GaAl3N2P2 [P3m1], (0001) biaxial strain, ε = +1.5% | DFT-r2SCAN (remark: without LO-TO splitting) | highest Γ-point phonon frequency 713 cm^-1
Ba4Pt [P2/m] | PET-OMat-S (machine-learned potential) (remark: without LO-TO splitting) | highest Γ-point phonon frequency 101 cm^-1
CaCuO2 [P4/mmm], (100) biaxial strain, ε = +2% | DFT-r2SCAN (remark: without LO-TO splitting) | highest Γ-point phonon frequency 633 cm^-1 [experimental value: CaCuO2 (infinite-layer, P4/mmm): highest zone-centre phonon = 573 cm⁻¹ (film, 300 K, infrared reflectivity)]
ScAlO3 [P2_1/m] | DFT (LDA) (remark: without LO-TO splitting) | highest Γ-point phonon frequency 817 cm^-1
Ti6O [P-31m], ε_[11-20] = -2%, uniaxial | GFN1-xTB (tight binding) (remark: without LO-TO splitting) | highest Γ-point phonon frequency 317 cm^-1
Ba2Cd2O2SeTe [P3m1], on the lattice of Ba2Zn2O2SeTe | DFT-r2SCAN (remark: without LO-TO splitting) | highest Γ-point phonon frequency 535 cm^-1
Li2TaNbO6 [Imm2] | DFT-PBEsol (remark: without LO-TO splitting) | highest Γ-point phonon frequency 954 cm^-1
Mg2Pb2Se3Te [Cm] | DFT-r2SCAN (remark: without LO-TO splitting) | highest Γ-point phonon frequency 238 cm^-1
In2Te [Cmcm] | DFT-PBEsol (remark: without LO-TO splitting) | highest Γ-point phonon frequency 111 cm^-1
Na2SnGeTe4 [Fmm2] | PET-OMat-S (machine-learned potential) (remark: without LO-TO splitting) | highest Γ-point phonon frequency 210 cm^-1
HfSnS2Se2 [Cm] | HSE06+D3(BJ) (remark: without LO-TO splitting) | highest Γ-point phonon frequency 330 cm^-1
Y3CuZrS7 [P6_3mc] | DFT-PBEsol (remark: without LO-TO splitting) | highest Γ-point phonon frequency 389 cm^-1
Cu2ZrS3 [C2/m] | PET-OMAD-S (machine-learned potential) (remark: without LO-TO splitting) | highest Γ-point phonon frequency 353 cm^-1
VCu2 [Immm] | HISS (remark: without LO-TO splitting) | highest Γ-point phonon frequency 269 cm^-1
NbMoGe4 [C2/m] | DFT-r2SCAN (remark: without LO-TO splitting) | highest Γ-point phonon frequency 249 cm^-1
MgSc3N [Pm-3m] | DFT-r2SCAN (remark: without LO-TO splitting) | highest Γ-point phonon frequency 398 cm^-1